With rev-vdW-DF2, we obtain for a Tl2HgSe2(010) slab (Pbam, No. 55) (5.7 Å thick) a calculated lowest direct bandgap of 1.341 eV.

Calculations on a nanosheet of HfZr2S6 (R-3, No. 148) (layer count 1) with rVV10 yield a calculated lowest direct bandgap of 1.687 eV.

Calculations on AgZn2GaO4 (I-42m) with HSE06 hybrid DFT yield a calculated lowest direct bandgap of 1.896 eV.

Calculations on a Pb2SeTe(100) slab (Pmmn, No. 59) (4.4 Å thick) with HSE12 yield a calculated lowest direct bandgap of 1.913 eV. Experimentally, bulk PbSe0.5Te0.5 (alloy, Fm-3m) has a band gap of 0.3 eV (300 K, optical gap).